DFT results

HSE06+D3 gives C18H12Br4 in P-1 (+1.2% (001) biaxial strain) a lattice constant a of 7.420 Å, a lattice constant b of 7.626 Å, a lattice constant c of 8.971 Å, a density of 1.998 g/cm³, a mean distance to the nearest neighbour of 1.232 Å and a shortest distance from H to its first shell of neighbours of 1.080 Å.
r²SCAN gives Hf2Ni4ZnGa in P-3m1 (uniaxial [1-100] strain of +0.8%) a lattice constant a of 4.058 Å, a lattice constant c of 7.932 Å, a density of 10.73 g/cm³, a mean distance to the nearest neighbour of 2.487 Å, a shortest distance from Ga to its first shell of neighbours of 2.431 Å and a longest distance from Ga to its first shell of neighbours of 2.444 Å.
rVV10 gives C6H14P4O4Te2 in P-1 (+1.2% biaxial strain in the (001) plane) a lattice constant a of 6.002 Å, a lattice constant b of 7.695 Å, a lattice constant c of 10.02 Å, a density of 2.111 g/cm³, a mean distance to the nearest neighbour of 1.370 Å and a shortest distance from Te to its first shell of neighbours of 2.050 Å.
r²SCAN gives HfScCu2Si2 in P21/m (-1.2% (100) biaxial strain) a lattice constant a of 6.529 Å, a lattice constant b of 3.879 Å, a lattice constant c of 7.115 Å, a density of 7.496 g/cm³, a mean distance to the nearest neighbour of 2.477 Å and a shortest distance from Cu to its first shell of neighbours of 2.339 Å.
r²SCAN predicts that Co3NiAl2 in Cm (-1.6% (100) biaxial strain) has a lattice constant a of 10.79 Å, a lattice constant b of 2.626 Å, a lattice constant c of 5.042 Å, a density of 6.869 g/cm³, a mean distance to the nearest neighbour of 2.475 Å and a shortest distance from Ni to its first shell of neighbours of 2.465 Å.
GGA-PBEsol gives Eu3HgSTe3 in R3m (+1% (11-20) biaxial strain) a lattice constant a of 4.358 Å, a lattice constant c of 43.63 Å, a density of 7.509 g/cm³, a mean distance to the nearest neighbour of 3.037 Å, a shortest distance from Hg to its first shell of neighbours of 3.039 Å and a longest distance from Hg to its first shell of neighbours of 3.155 Å.
HSE06 predicts that MgMoF6 in P-31c (+1.6% (0001) biaxial strain) has a lattice constant a of 5.149 Å, a lattice constant c of 9.467 Å, a density of 3.579 g/cm³, a mean distance to the nearest neighbour of 1.961 Å, a shortest distance from F to its first shell of neighbours of 1.954 Å and a longest distance from F to its first shell of neighbours of 2.007 Å.
r²SCAN gives BeZn3Te4 in P-4m2 a lattice constant a of 4.234 Å, a lattice constant c of 12.07 Å, a density of 5.490 g/cm³ and a mean distance to the nearest neighbour of 2.583 Å.
r²SCAN predicts that Y2FeCoGe4 in C2 has a lattice constant a of 9.234 Å, a lattice constant b of 16.47 Å, a lattice constant c of 5.870 Å, a density of 6.856 g/cm³, a mean distance to the nearest neighbour of 2.479 Å and a β of the conventional cell of 108.4 °.
r²SCAN+D3(BJ) gives gray As in R-3m a lattice constant a of 3.757 Å, a lattice constant c of 10.62 Å, a density of 5.753 g/cm³, a mean distance to the nearest neighbour of 2.512 Å, a shortest distance from As to its first shell of neighbours of 2.512 Å and a longest distance from As to its first shell of neighbours of 2.512 Å. When it is measured, a = 3.76, c = 10.555 Å (powder, 298 K) and the density is 5.727 g/cm³ (metallic, trigonal).
r²SCAN predicts that CaAgBi in P63mc (at 6 gigapascals) has a lattice constant a of 4.727 Å, a lattice constant c of 7.473 Å, a density of 8.198 g/cm³, a mean distance to the nearest neighbour of 2.904 Å, a shortest distance from Bi to its first shell of neighbours of 2.825 Å and a longest distance from Bi to its first shell of neighbours of 3.456 Å. Experimentally, CaAgBi (P63mc) at ambient pressure has a = 4.802, c = 7.826 Å (powder XRD).
HSE06 gives PbHg3S2Se2 in Fmm2 a lattice constant a of 8.612 Å, a lattice constant b of 9.081 Å, a lattice constant c of 12.25 Å, a density of 7.149 g/cm³ and a mean distance to the nearest neighbour of 2.636 Å.